How well do first-principles methods describe NaMnSi2O6 clinopyroxene?

### Density
| source | value | notes |
|---|---|---|
| hybrid DFT (HSE06) | 3.59 g/cm³ | calculated |
| DFT (PBE) | 3.48 g/cm³ | calculated |
| r²SCAN+U+rVV10 | 3.63 g/cm³ | calculated |
| r²SCAN+U | 3.59 g/cm³ | calculated |
| r²SCAN+rVV10 | 3.64 g/cm³ | calculated |
| DFT (r2SCAN) | 3.6 g/cm³ | calculated |
| measured | 3.51 g/cm³ | clinopyroxene |
| measured | 3.61 g/cm³ | namansilite (pyroxene) |

### Volume
| source | value | notes |
|---|---|---|
| DFT (PBE) | 10.98 Å³/atom | calculated |
| r²SCAN+rVV10 | 10.5 Å³/atom | calculated |
| r²SCAN+U | 10.64 Å³/atom | calculated |
| DFT (r2SCAN) | 10.61 Å³/atom | calculated |
| r²SCAN+U+rVV10 | 10.53 Å³/atom | calculated |
| MACE-MPA-0 (machine-learned potential) | 11.06 Å³/atom | calculated |
| hybrid DFT (HSE06) | 10.65 Å³/atom | calculated |
| DFT (PBEsol) | 10.64 Å³/atom | calculated |
| PBE+U | 11.07 Å³/atom | calculated |
| measured | 10.60 Å³/atom | diffraction |
| measured | 10.60 Å³/atom | diffraction |